{"formula": "Ti₂Ge", "case": "film, in (10-10) orientation,, about 12 Å thick, with Ni for the outermost Ti", "xc": "HISS+SOC", "calculated band gap [eV]": 0.0}
{"formula": "hexagonal Y₃NiGa₃Si₂(10-10) surface", "sg": "No. 189", "case": "5.9 Å film", "xc": "HSE06 hybrid DFT", "calculated band gap [eV]": 0.0}
{"formula": "RaTe", "case": "film, in (110) orientation,, about 13 Å thick, with Ba for the outermost Ra", "xc": "r2SCAN meta-GGA", "calculated band gap [eV]": 1.6}
{"formula": "Fe2CoPtNi2", "sg": "P4mm", "case": "(110) surface, 5.5 Å film", "xc": "HSE06 hybrid DFT", "calculated band gap [eV]": 0.0}
{"formula": "LaY2Cu", "sg": "P4/mmm", "case": "(110) surface, 9.9 Å film", "xc": "HSE06 hybrid DFT", "calculated band gap [eV]": 0.0}
{"formula": "rhombohedral FeCu₂Al₄(0001) surface", "sg": "No. 166", "case": "19.7 Å film", "xc": "DFT (PBEsol)", "calculated band gap [eV]": 0.0}
{"formula": "cubic TiTaMoCo(110) surface", "sg": "No. 216", "case": "6.5 Å film", "xc": "N12", "calculated band gap [eV]": 0.0}
{"formula": "Ca4In2O", "sg": "I41/amd", "xc": "HSE06 hybrid DFT", "calculated band gap [eV]": 0.0}
{"formula": "ScI3", "sg": "R-3", "xc": "HSE06+D3", "calculated band gap [eV]": 3.2}
{"formula": "MgTiN2", "sg": "Pnma", "xc": "DD-RSH-CAM", "calculated band gap [eV]": 2.0}
{"formula": "MoP", "case": "film, in (110) orientation,, about 8 Å thick", "xc": "HSE06 hybrid DFT", "calculated band gap [eV]": 0.0}
{"formula": "PtPd2Ag6", "sg": "C2/m", "case": "(100) surface, 8.4 Å film", "xc": "HSE06 hybrid DFT", "calculated band gap [eV]": 0.0}
{"formula": "monoclinic Ti₃Se₄(010) surface", "sg": "No. 12", "case": "8.7 Å film", "xc": "HSE06 hybrid DFT", "calculated band gap [eV]": 0.0, "experiment": "bulk Ti3Se4 (C2/m): band gap = 0 eV (metallic, no gap)"}
{"formula": "Na2Ta2SeS3", "sg": "P3m1", "case": "(11-20) surface, 5.1 Å film", "xc": "HSE06 hybrid DFT", "calculated band gap [eV]": 0.0}
{"formula": "tetragonal Sr₃CaZr₄O₁₂", "sg": "No. 111", "xc": "r2SCAN meta-GGA", "calculated band gap [eV]": 4.3}
{"formula": "orthorhombic TaIr₅(100) surface", "sg": "No. 65", "case": "3.9 Å film", "xc": "HSE06 hybrid DFT", "calculated band gap [eV]": 0.0}